DFT results

GFN1-xTB (tight binding) predicts that GeBi4Te7 (P-3m1) (+1% biaxial strain in the (0001) plane) has a volume of 29.1 Å³/atom. PET-OMat-S (machine-learned potential) gives Fe2MnPt3Ni2 (Cmmm) a volume of 13.4 Å³/atom. GGA-PBE gives GaAlO3 (R3) (+0.75% isotropic strain within the (0001) plane) a volume of 9.9 Å³/atom. DFT-LDA predicts that PtAlPb (Imma) has a volume of 18.9 Å³/atom. PBE+D3(BJ) gives ZrGeTe (P4/nmm) (-1.2% uniaxial strain along [001]) a volume of 20.8 Å³/atom. In the lab, unstrained ZrGeTe (P4/nmm) shows a volume of 21.42 Å³/atom (diffraction). GGA-PBE predicts that WC-type NbN (P-6m2) (uniaxial strain ∥ [1-100]: +1%) has a volume of 11.0 Å³/atom. When unstrained NbN (P-6m2) is measured, the volume is 10.44 Å³/atom (diffraction). PET-OMAD-S+D3(BJ) (machine-learned potential) gives sinoite (Si2N2O) a volume of 11.7 Å³/atom. In experiments on Si2N2O (Cmc21), the volume is 11.82 Å³/atom (diffraction). DFT-LDA predicts that ScGe2TaO6 (Fm-3m) has a volume of 12.4 Å³/atom. PET-MAD-S 1.6 (machine-learned potential) predicts that Sc4BN5 (C2/m) has a volume of 10.4 Å³/atom. GFN1-xTB (tight binding) gives GaAl2P3 (Cm) a volume of 21.8 Å³/atom. MACE-MPA-0 (machine-learned potential) gives Sr2TiMnO6 (Fm-3m) (+2.4% biaxial strain in the (001) plane) a volume of 12.2 Å³/atom. r²SCAN gives WC-type TaC (P-6m2) a volume of 11.5 Å³/atom. Experiment gives TaC (Fm-3m) a volume of 11.04 Å³/atom (diffraction). PBE+D3(BJ) gives ordered InSb0.5P0.5 (P-4m2) a volume of 30.1 Å³/atom. PET-OMat-S (machine-learned potential) predicts that zincblende ZnS (uniaxial strain ∥ [111]: +0.8%) has a volume of 20.3 Å³/atom. As measured, unstrained ZnS (F-43m) has a volume of 19.78 Å³/atom (diffraction). DFT-LDA predicts that ordered Ga0.5Al0.25In0.25As0.25P0.75 (Cm) has a volume of 21.5 Å³/atom. GGA-PBE predicts that SmMn4GeSi (Pnnm) has a volume of 14.6 Å³/atom. PET-OMat-S (machine-learned potential) predicts that ordered WTiSi1.5Ge0.5 (Pmm2) (-2% isotropic strain within the (010) plane) has a volume of 14.6 Å³/atom. GGA-PBE predicts that ZnMn2Se4 (Fd-3m) has a volume of 21.8 Å³/atom. GGA-PBE predicts that RuPtNiAl3 (P4mm) has a volume of 13.5 Å³/atom. PET-OMAD-S (machine-learned potential) gives Mg3Cu3Bi4 (P-43m) a volume of 26.2 Å³/atom. DFT-LDA predicts that TiNiCu (I4mm) has a volume of 12.1 Å³/atom. rigid-ion Morse (force field) predicts that SnSi3O8 (Immm) has a volume of 9.3 Å³/atom. MACE-MPA-0 (machine-learned potential) gives ZrNb5N6 (C2/m) a volume of 11.4 Å³/atom. rSCAN gives Al2WMo (C2/m) (+2% biaxial strain in the (001) plane) a volume of 15.6 Å³/atom.